- HfSnS4 (space group P2/m): rVV10 volume 23.4 Å³/atom
- CuIr (space group No. 123): PBEsol volume 12.9 Å³/atom
- Pb₃SSeTe (space group No. 156): MACE-MPA-0 (machine-learned potential) volume 30.9 Å³/atom
- AlCo₂Ti (space group No. 123): MACE-MPA-0 (machine-learned potential) volume 12.5 Å³/atom
- γ-SnF2 (space group P41212): PBEsol volume 17.5 Å³/atom; vs lab value: SnF2 (P212121): volume 18.11 Å³/atom (diffraction)
- Y4AgHg2In (space group R-3m): PBEsol volume 24.5 Å³/atom
- AlAs₂In₃PSb (space group No. 38): r²SCAN volume 22.6 Å³/atom
- monoclinic Cu₂S₃Sn: r²SCAN volume 20.0 Å³/atom; vs lab value: volume 20.06 Å³/atom (293 K, diffraction)
- Ga₃In₅P₄Sb₄ (space group No. 6): PBEsol volume 27.6 Å³/atom
- IrNi₃ (space group No. 166): PET-OMat-S (machine-learned potential) volume 12.1 Å³/atom
- CuAu-I AlAs₂Ga: PBE volume 23.7 Å³/atom
- gamma-CuI (space group No. 216): GFN1-xTB (tight binding) volume 29.7 Å³/atom; vs lab value: volume 29.08 Å³/atom (diffraction)
- HfO₁₆Ti₆Zr (space group No. 47): GFN1-xTB (tight binding) volume 9.7 Å³/atom
- MoN₆NbWZr₃ (space group No. 8): MACE-MPA-0 (machine-learned potential) volume 11.6 Å³/atom
- Cd4SSeTe2 (space group Cm): MACE-MPA-0+D3(BJ) (machine-learned potential) volume 30.9 Å³/atom
- orthorhombic LaO₃Sc: PBEsol volume 13.1 Å³/atom; vs lab value: volume 13.31 Å³/atom (diffraction)
- HfMoW₃Zr (space group No. 160): PBE volume 18.5 Å³/atom
- Ge₄SSeTe₂ (space group No. 11): rev-vdW-DF2 volume 24.6 Å³/atom
- TiNb2MoN4 (space group P-6m2): PBE volume 10.4 Å³/atom
- MoO₃ (space group No. 129): PET-OMat-S (machine-learned potential) volume 14.6 Å³/atom; vs lab value: MoO3 (Pnma): volume 12.69 Å³/atom (diffraction)
- In16Se5S7 (space group Pm): LDA volume 24.8 Å³/atom
- CdMgTe₂ (space group No. 160): CHGNet 0.3.0 (machine-learned potential) volume 35.2 Å³/atom
- fcc Al: PBEsol volume 16.3 Å³/atom; vs lab value: volume 16.41 Å³/atom (diffraction)
- Zn3CdSn2O8 (space group Pm): MACE-MPA-0 (machine-learned potential) volume 12.6 Å³/atom